DFT results

r2SCAN+rVV10 gives RbCa2InBr6 in P21/m, monoclinic a volume of 32.0 Å3/atom.

DFT-PBE gives KNaFe2O4 in P21, monoclinic a volume of 15.0 Å3/atom.

DFT-r2SCAN predicts that Cs2ZrF6 in R-3m has a volume of 20.7 Å3/atom. Experimentally, Cs2ZrF6 (P-3m1) has a volume of 19.81 Å³/atom (diffraction).

DFT-r2SCAN predicts that K2UO4 in I4/mmm, tetragonal has a volume of 17.8 Å3/atom. In the lab, K2UO4 (I4/mmm) shows a volume of 17.62 Å³/atom (diffraction).

DFT-r2SCAN gives MgBe2As2 in P-3m1, trigonal a volume of 15.9 Å3/atom.

DFT-r2SCAN gives NpNH in P4/nmm, tetragonal a volume of 13.4 Å3/atom.

DFT-r2SCAN gives U6Co9B4 in P6/mmm, hexagonal a volume of 12.7 Å3/atom.

r2SCAN+U gives MgFeF6 in I4/mmm, tetragonal a volume of 13.9 Å3/atom.

DFT-HSE06 predicts that TlY2Cl7 in R3 has a volume of 30.4 Å3/atom.

DFT-PBE predicts that K2PtBr6 in P21/c, monoclinic has a volume of 33.2 Å3/atom. Experimentally, K2PtBr6 (Fm-3m) has a volume of 30.80 Å³/atom (diffraction).

DFT-PBE gives SrTiTeO6 in P312, trigonal a volume of 14.4 Å3/atom.

r2SCAN+D4 predicts that CP2O3NF3 in P1 has a volume of 15.2 Å3/atom.